Benchmark for C12H14N4O2 (P21/c)

Volume
- calculated, HSE06+D3: 8.799 Å³/atom
- calculated, r2SCAN+rVV10: 8.5 Å³/atom
- calculated, r2SCAN+D3(BJ): 8.584 Å³/atom
- calculated, PET-OMat-S+D3(BJ) (machine-learned potential): 8.962 Å³/atom
- calculated, rVV10: 8.622 Å³/atom
- experiment: 9.33 Å³/atom (288 K, diffraction)